- YSn2 (space group Fddd): HISS calculated electronic band gap 0.00 eV
- Pt5Sn (space group C2/m), (100) surface, 12.5 Å film: HISS calculated electronic band gap 0.00 eV
- In4Ga2TeSe5 (space group P3m1, #156), substitutional silicon impurity at the gallium site (next to 1 In and 3 Se), site fraction 1/6: r2SCAN+D3(BJ) unit cell dimension a 4.002 Å, lattice parameter c 25.00 Å, ⟨d_NN⟩ (dopant site, 4-fold coordination) 2.416 Å, change in cell volume per atom 0.309 %
- AgGaP2SeS5 (space group P1): rev-vdW-DF2 photon energy at which the absorption coefficient reaches 10 μm⁻¹ 2.422 eV, spectral reflectance at 589 nm 30.14 %, index of refraction at 589 nm 3.422, extinction coefficient k at 589 nm 0.200, index of refraction at 193 nm 2.424, extinction coefficient k at 193 nm 2.138
- Mg4YAg (space group Pmma), (001) surface, 7.6 Å film: r²SCAN work function 3.46 eV
- Ti2V11 (space group R-3m): r²SCAN unit cell dimension a 4.906 Å, lattice parameter c 26.32 Å
- HfAl, (110)-cut slab, film thickness ~12 Å: rev-vdW-DF2 calculated electronic band gap 0.00 eV
- Cu2ZnO4 (space group Fd-3m): LDA electronic DOS in a window of about ±0.4 eV centered on the Fermi energy 0.749 states/eV per atom, spin polarisation near the Fermi level 3.30 %, maximum spin magnetic moment on a single atom 0.569 Bohr magnetons
- Na2BiSbTe4 (space group P2/m), Ti substituting for Sb, 1 in 4: DD-RSH-CAM (remark: doubtful: the step to a band edge, which was taken from another method's bands, may not hold here) calculated largest gap near E_F 1.515 eV, calculated ε(lowest unoccupied) − ε(highest occupied) 1.515 eV
- ordered SrPb2Te1.5Se1.5 (space group C2/m, #12): r²SCAN calculated electronic band gap 1.36 eV
- CaMgAl (space group P-62m): PBEsol atomic volume 25.1 Å³ per atom
- Rb2NbCl6 (space group Fm-3m, #225), substitutional sulfur impurity at the chlorine site, site fraction 1/24: r²SCAN energy of substitution 0.60 eV
- KBa3Nb4O12 (space group P4/mmm, #123), substitutional nitrogen impurity at the oxygen site (site 3 of 3), site fraction 1/24: r²SCAN electronic DOS in a window of about ±0.4 eV centered on the Fermi energy 0.211 states/eV per atom
- Cs2In2As2O (space group C2/m, #12), (110) facet, 12.1 Å thick: HSE06 calculated electronic band gap 1.58 eV
- Ca2PtPd3Si4 (space group C222), Bi substituting for Si (site 3 of 3), 1 in 12: r2SCAN+SOC (remark: doubtful: it includes the strain energy of another functional's geometry) energy of substitution 1.11 eV
- η-AuSn4 (space group Ccce, #68): PBEsol atomic volume 24.8 Å³ per atom; vs lab value: AuSn4 (Aea2): volume = 24.84 Å³/atom (diffraction)
- ordered Sn0.125Ge0.25Si0.625 (space group Amm2, #38), substitutional lead impurity at the tin site, site fraction 1/4: r²SCAN calculated ε(lowest unoccupied) − ε(highest occupied) 0.000 eV
- MgSe (magnesium selenide) (space group P42/mnm, #136), substitutional arsenic impurity at the selenium site, site fraction 1/16: r²SCAN energy of substitution 2.92 eV
- ZrFeNi2Pd2 (space group Imm2, #44): PBEsol electronic DOS in a window of about ±0.4 eV centered on the Fermi energy 1.049 states/eV per atom, spin polarisation near the Fermi level -56.89 %, maximum spin magnetic moment on a single atom 2.923 Bohr magnetons
- Ta5Ni4P4 (space group P-1, #2), neutral nickel monovacancy, 26 atoms/cell: HSE06 electronic DOS in a window of about ±0.4 eV centered on the Fermi energy 0.259 states/eV per atom
- AuSn (space group P4/mmm): PBEsol electronic DOS in a window of about ±0.2 eV centered on the Fermi energy 0.430 states/eV per atom, average Fermi velocity 12.03 10⁵ m/s
- NiSeS (space group P213, #198), substitutional palladium impurity at the nickel site, site fraction 1/8: r2SCAN+rVV10 electronic DOS in a window of about ±0.4 eV centered on the Fermi energy 0.673 states/eV per atom
- Cs2MnCl6 (space group Fm-3m, #225), (110) facet, 7.2 Å thick: WC CBM depth below vacuum 4.92 eV
- ordered In0.75Ga0.25As0.5P0.5 (space group Pmm2, #25): PBEsol atomic volume 25.4 Å³ per atom
- MoIrCo2 (space group P4/mmm, #123), neutral antisite cobalt on the molybdenum sublattice, 32-atom simulation cell, with respect to the elemental phases: PBEsol formation energy 0.71 eV
- Mn (manganese) (space group P63/mmc, #194), neutral single vacancy (site 2 of 2), 36-atom simulation cell, with respect to the elemental phases: MEAM (force field) formation energy 1.01 eV
- ordered Rb2S0.5Se0.5 (space group P4/mmm, #123): DD-r2SCANH calculated largest gap near E_F 4.041 eV, calculated ε(lowest unoccupied) − ε(highest occupied) 4.041 eV
- SnPt2S4Se2 (space group P3m1), Sb substituting for Sn, 1 in 4: r2SCAN+D3(BJ) calculated ε(lowest unoccupied) − ε(highest occupied) 0.000 eV
- TiAgCuAl9 (space group P4mm), Cd substituting for Al (next to 8 Al, 2 Cu and 2 Ti), 1 in 36: HSE06 electronic DOS in a window of about ±0.4 eV centered on the Fermi energy 0.309 states/eV per atom
- HfFeRhAl (space group F-43m, #216), (110) facet, 10.8 Å thick: PBEsol mean nearest-neighbour (NN) spacing 2.592 Å, film thickness (nucleus to nucleus) 8.729 Å, min. internuclear distance 2.535 Å
- MoReSe4 (space group Pmmn, #59), isolated sheet, 4-layer: rVV10 cleavage energy E_cl 0.50 J/m2
- Ta3VCr7Al (space group P3m1, #156): r²SCAN electronic DOS in a window of about ±0.4 eV centered on the Fermi energy 0.753 states/eV per atom